DFT results

Within PET-OMat-S (machine-learned potential), Ba₃SrCa₄Si₄ in Pm, #6 is found to have an arithmetic mean of the Voigt and Reuss shear moduli of 19.26 GPa, an E_Hill of 48.12 GPa, a Γ-point frequency of the computational cell's topmost phonon branch of 220.8 1/cm, a νH of 0.249, a longitudinal sound speed in the polycrystalline material of 4.186 km s⁻¹ and a polycrystalline transverse sound velocity of 2.419 km s⁻¹.
Within PET-OMat-S (machine-learned potential), Ti4InPb in Amm2 (1 + 1 superlattice) is found to have an arithmetic mean of the Voigt and Reuss shear moduli of 35.66 GPa, an E_Hill of 95.36 GPa, a Γ-point frequency of the computational cell's topmost phonon branch of 243.4 1/cm, a νH of 0.337, a longitudinal sound speed in the polycrystalline material of 4.407 km s⁻¹ and a polycrystalline transverse sound velocity of 2.185 km s⁻¹.
Within DFT (PBEsol), ordered Mg₀.₅Zn₀.₅O in P3m1, #156 (3:3 superlattice) is found to have an arithmetic mean of the Voigt and Reuss shear moduli of 43.33 GPa, an E_Hill of 117.1 GPa, a νH of 0.351, a longitudinal sound speed in the polycrystalline material of 6.649 km s⁻¹, a polycrystalline transverse sound velocity of 3.186 km s⁻¹ and an elastic-constant Debye temperature TD of 468.0 K.
Mn₄Fe₂Pb₃Ge₃ in Pmma, #51 (2:2 superlattice) was studied in PET-OMat-S (machine-learned potential), where its arithmetic mean of the Voigt and Reuss shear moduli equals 54.85 GPa, its E_Hill equals 139.4 GPa, its νH equals 0.271, its longitudinal sound speed in the polycrystalline material equals 4.330 km s⁻¹, its polycrystalline transverse sound velocity equals 2.427 km s⁻¹ and its elastic-constant Debye temperature TD equals 310.3 K.
Within PET-MAD-S 1.6 (machine-learned potential), C15 ZrV2 in Fd-3m is found to have an arithmetic mean of the Voigt and Reuss shear moduli of 29.88 GPa, an E_Hill of 81.99 GPa, a second-order elastic constant C11 of 166.7 GPa, a second-order elastic constant C12 of 76.89 GPa, a second-order elastic constant C44 of 22.62 GPa and a νH of 0.372. When it is measured, the Young's modulus is 54.5 GPa (resonant ultrasound spectroscopy).
Sr₂Y₂CuAgSeSTe₄ in Amm2, #38 (1:1 superlattice) was studied in MACE-MPA-0 (machine-learned potential), where its arithmetic mean of the Voigt and Reuss shear moduli equals 23.11 GPa, its E_Hill equals 57.83 GPa, its Γ-point frequency of the computational cell's topmost phonon branch equals 219.1 1/cm, its νH equals 0.252, its longitudinal sound speed in the polycrystalline material equals 3.511 km s⁻¹ and its polycrystalline transverse sound velocity equals 2.023 km s⁻¹.
Within MACE-MPA-0 (machine-learned potential), NiIrGe₂ in Pmc2₁, #26 (1:1 superlattice) is found to have an arithmetic mean of the Voigt and Reuss shear moduli of 62.22 GPa, an E_Hill of 163.8 GPa, a Γ-point frequency of the computational cell's topmost phonon branch of 248.1 1/cm, a νH of 0.316, a longitudinal sound speed in the polycrystalline material of 4.559 km s⁻¹ and a polycrystalline transverse sound velocity of 2.365 km s⁻¹.
Within SevenNet-l3i5 (machine-learned potential), La₂SeSF₂ in P4mm, #99 (1:1 superlattice) is found to have an arithmetic mean of the Voigt and Reuss shear moduli of 34.10 GPa, an E_Hill of 90.96 GPa, a Γ-point frequency of the computational cell's topmost phonon branch of 302.0 1/cm, a νH of 0.334, a longitudinal sound speed in the polycrystalline material of 4.816 km s⁻¹ and a polycrystalline transverse sound velocity of 2.405 km s⁻¹.
Co₂ZrSiGe in Cmmm, #65 (1:1 superlattice) was studied in MACE-MPA-0 (machine-learned potential), where its arithmetic mean of the Voigt and Reuss shear moduli equals 88.82 GPa, its E_Hill equals 230.0 GPa, its νH equals 0.295, its longitudinal sound speed in the polycrystalline material equals 6.469 km s⁻¹, its polycrystalline transverse sound velocity equals 3.490 km s⁻¹ and its elastic-constant Debye temperature TD equals 480.0 K.
zinc-blende ZnSe in F-43m was studied in DFT (r2SCAN), where its arithmetic mean of the Voigt and Reuss shear moduli equals 30.80 GPa, its E_Hill equals 79.94 GPa, its second-order elastic constant C11 equals 91.27 GPa, its second-order elastic constant C12 equals 53.14 GPa, its second-order elastic constant C44 equals 42.48 GPa and its νH equals 0.298. As measured, ZnSe (F-43m) has a shear modulus of 29.1 GPa, a Young's modulus of 67 GPa (zincblende), a C11 of 80.96 GPa (cubic, single crystal, 298 K, constant E), a C12 of 48.8 GPa (cubic, 293 K), a C44 of 40.7 GPa (cubic, single crystal, 298 K) and a Poisson's ratio of 0.28 (polycrystal, CVD).
Within PET-OMat-S (machine-learned potential), TiCo₂CuAlGa in Pmm2, #25 (1:1 superlattice) is found to have an arithmetic mean of the Voigt and Reuss shear moduli of 44.56 GPa, an E_Hill of 120.9 GPa, a νH of 0.357, a longitudinal sound speed in the polycrystalline material of 5.325 km s⁻¹, a polycrystalline transverse sound velocity of 2.514 km s⁻¹ and an elastic-constant Debye temperature TD of 360.1 K.
Pt2CuIn in I4/mmm was studied in SevenNet-l3i5 (machine-learned potential), where its arithmetic mean of the Voigt and Reuss shear moduli equals 42.98 GPa, its E_Hill equals 118.8 GPa, its second-order elastic constant C11 equals 214.8 GPa, its second-order elastic constant C12 equals 142.4 GPa, its second-order elastic constant C13 equals 143.4 GPa and its second-order elastic constant C33 equals 225.6 GPa.
Within PET-OMat-S+D3(BJ) (machine-learned potential), ZnCd₅Se₂Te₄ in P3m1, #156 is found to have an arithmetic mean of the Voigt and Reuss shear moduli of 13.30 GPa, an E_Hill of 36.21 GPa, a second-order elastic constant C11 of 60.90 GPa, a second-order elastic constant C12 of 35.86 GPa, a second-order elastic constant C13 of 30.81 GPa and a second-order elastic constant C33 of 75.64 GPa.
ordered Hf₀.₅Zr₀.₅B₂ in P6/mmm, #191 (1:1 superlattice) was studied in PET-OMat-S (machine-learned potential), where its arithmetic mean of the Voigt and Reuss shear moduli equals 231.3 GPa, its E_Hill equals 521.6 GPa, its second-order elastic constant C11 equals 553.4 GPa, its second-order elastic constant C12 equals 37.90 GPa, its second-order elastic constant C13 equals 124.2 GPa and its second-order elastic constant C33 equals 423.0 GPa. In the lab, Hf0.5Zr0.5B2 (alloy, P6/mmm) shows a Young's modulus of 528.2 GPa (98% dense, micro-indentation).
Nb5V5Cr2 in Pmmm (1 + 1 superlattice) was studied in MACE-MPA-0 (machine-learned potential), where its arithmetic mean of the Voigt and Reuss shear moduli equals 41.44 GPa, its E_Hill equals 115.8 GPa, its νH equals 0.397, its longitudinal sound speed in the polycrystalline material equals 5.693 km s⁻¹, its polycrystalline transverse sound velocity equals 2.354 km s⁻¹ and its elastic-constant Debye temperature TD equals 319.9 K.
ZrTiNi₂Pd₂ in Cmmm, #65 (1:1 superlattice) was studied in MACE-MPA-0 (machine-learned potential), where its arithmetic mean of the Voigt and Reuss shear moduli equals 49.26 GPa, its E_Hill equals 131.5 GPa, its Γ-point frequency of the computational cell's topmost phonon branch equals 217.9 1/cm, its νH equals 0.334, its longitudinal sound speed in the polycrystalline material equals 4.843 km s⁻¹ and its polycrystalline transverse sound velocity equals 2.416 km s⁻¹.